First-principles data

Calculations on a (100)-oriented surface of ordered ZrIn₀.₅Al₀.₅ [I4̄m2, No. 119] (d_slab = 10.4 Å) with DFT (LDA) yield a workfunction of 4.08 eV. With AM05, we obtain for Sb on the S site in ZnHg₂CdS₄ [I4̄2m, No. 121] (1 in every 16 substituted) (remark: doubtful) a total magnetization of the cell of 0.120 Bohr magnetons and a maximum spin magnetic moment on a single atom of 0.026 Bohr magnetons. Calculations on a (110)-oriented surface of PdZrHfMg [P4mm, No. 99] (d_slab = 9.2 Å) with DFT-r2SCAN yield a workfunction of 3.88 eV. With DFT-r2SCAN, we obtain for AlSr₆Sb₂ [P6̄2m, No. 189] a DOS near E_F (about ±0.2 eV) of 0.786 states/eV per atom. Calculations on orthorhombic lanthanum scandate with DFT-r2SCAN yield a calculated largest spacing between adjacent energy levels near the Fermi level of 4.497 eV and a calculated HOMO-LUMO energy gap ΔE_HL of 4.497 eV. Measurements on it find a band gap of 6.0 eV (onset of optical conductivity). Calculations on a (100)-oriented surface of IrFe₂ [C2/m, No. 12] (d_slab = 4.2 Å) with DFT-PBEsol yield a DOS near E_F (about ±0.2 eV) of 1.327 states/eV per atom, an electron spin polarization in an energy window around E_F of -3.00 % and a maximum spin magnetic moment on a single atom of 2.876 Bohr magnetons. With SG4, we obtain for Sn substituting for P in Cu3P [P63cm] (1 in 6) a DOS near E_F (about ±0.4 eV) of 0.191 states/eV per atom. With MEAM (force field), we obtain for Ca4Mg [P-421c] (remark: without LO-TO splitting) an ω_max(Γ) of 221 cm^-1. Calculations on a (101)-oriented surface of Ga₂Co₄Mn₂C [I4/mmm, No. 139] (d_slab = 16.8 Å) with DFT-HSE06 (remark: doubtful: the cells may be in different spin or electronic states, so their differences needn't come from the stated change) yield a DOS near E_F (about ±0.2 eV) of 0.157 states/eV per atom and an electron spin polarization in an energy window around E_F of 79.95 %. Calculations on a (110) film of Ba2ZnIn (about 14 Å thick, with Ca for the outermost Ba) with DFT-PBEsol yield a workfunction of 3.22 eV. Calculations on a (101̄0)-oriented surface of Zn₂Ni₃Mn [P3̄m1, No. 164] (d_slab = 3.5 Å) with DFT-PBEsol yield a DOS near E_F (about ±0.2 eV) of 0.514 states/eV per atom and an electron spin polarization in an energy window around E_F of 2.24 %. Calculations on a (0001)-oriented surface of Ni₇Fe₂ [P3̄1m, No. 162] (d_slab = 6.0 Å) with BEEF-vdW (remark: doubtful: it includes the strain energy of another functional's geometry) yield a surface formation energy of 1.82 J/m^2.